First-principles data

AgAl (P2/m)
functional: r²SCAN+SOC
volume: 16.4 Å³ per atom
lab value: AgAl (R-3m): volume 17.18 Å³/atom (diffraction)

TaNbAu$_{10}$ (C2/m)
functional: PBEsol
formation energy: 0.03 eV per atom

MgHgC4N4S4 (I-4)
functional: r2SCAN
volume: 20.4 Å³ per atom

SrAu2AgGe (Imm2)
functional: HSE06
volume: 22.6 Å³ per atom

gupeiite (Fe$_3$Si), -0.8% uniaxial strain along [001]
functional: LDA
density of states within about 0.2 eV of the Fermi level: 1.066 states/eV per atom
mean Fermi velocity: 1.630 10⁵ m/s
spin polarisation near the Fermi level: 47.84 %
largest spin moment on one atom: 2.278 μB
energy relative to the unstrained cell: 0.372 meV/atom
uniaxial stress, positive in tension: -1.530 GPa
lab value: unstrained Fe3Si (DO3, Fm-3m): ordered moment 2.23 μB (for Fe, D site, 8 nearest Fe neighbours, neutron diffraction)

Cs$_2$SnCl$_2$I$_2$ (I4/mmm), -0.8% biaxial strain in the (100) plane
functional: PET-OMAD-S+D3(BJ) (machine-learned potential)
remark: without LO-TO splitting
highest zone-center phonon: 133 cm⁻¹

MgCdZnO3 (P63mc)
functional: PET-OMAD-S (machine-learned potential)
remark: without LO-TO splitting
highest zone-center phonon: 585 cm⁻¹

Mn$_3$Mo (Immm)
functional: TM
magnetic moment: 0.88 μB per atom

NaAuAl$_2$Se$_4$ (I-4)
functional: r2SCAN
electron effective mass: 0.17 electron masses

BeZn$_3$S$_4$ (P-43m)
functional: PBEsol
static dielectric constant: 8.6

Pb$_4$CdSTe$_4$ (R3m)
functional: LDA
calculated smallest direct gap: 0.505 eV

In2Ga3BP6 (Pmm2)
functional: PET-OMat-S (machine-learned potential)
elastic Debye temperature: 387.8 K

SrMoF6 (P312), -0.8% biaxial strain in the (11-20) plane
functional: N12-SX
magnetic moment: 0.25 μB per atom

SrSn$_5$ (P6/mmm)
functional: mBEEF
formation energy: -0.24 eV per atom

scheelite-type CaZnF$_4$
functional: WC
calculated band gap: 5.52 eV

AlSI (C2/m)
functional: r²SCAN+D3(BJ)
calculated band gap: 2.17 eV

MgScCu (P-62m), on the lattice of MgScRh
functional: r2SCAN
density of states within about 0.2 eV of the Fermi level: 0.869 states/eV per atom

LiZnAs (F-43m), on the lattice of LiZnP
functional: LDA
bulk modulus: 103 GPa

SrNiAuCd (R3m), on the lattice of SrNiAuZn
functional: HSE12
density of states within about 0.2 eV of the Fermi level: 0.295 states/eV per atom
mean Fermi velocity: 7.865 10⁵ m/s

CuYTe2 (R3m), on the lattice of CuInTe2
functional: MACE-MPA-0 (machine-learned potential)
lowest optical phonon at the zone centre (negative if imaginary): 21.02 cm⁻¹

TaNi$_2$B$_2$ (I4/mmm)
functional: PBEsol
resistivity times mean free path, ρλ (in the basal plane): 12.30 10⁻¹⁶ Ω m²
resistivity times mean free path, ρλ (along c): 5.808 10⁻¹⁶ Ω m²
Poisson's ratio (Hill average): 0.249
longitudinal speed of sound in a polycrystal: 6.959 km/s
transverse speed of sound in a polycrystal: 4.021 km/s
elastic Debye temperature: 627.4 K

Hf$_3$PbO$_8$ (P-43m)
functional: r2SCAN
lowest optical phonon at the zone centre (negative if imaginary): -66.22 cm⁻¹
mean electronic relative permittivity: 5.273
long-wavelength refractive index (mean over directions): 2.296
birefringence (extraordinary less ordinary index): 0.000

HfTiAg (P4/nmm)
functional: PBEsol
formation energy: -0.08 eV per atom

Li$_2$BaHfO$_4$ (I-42m)
functional: HSE06
calculated smallest direct gap: 5.728 eV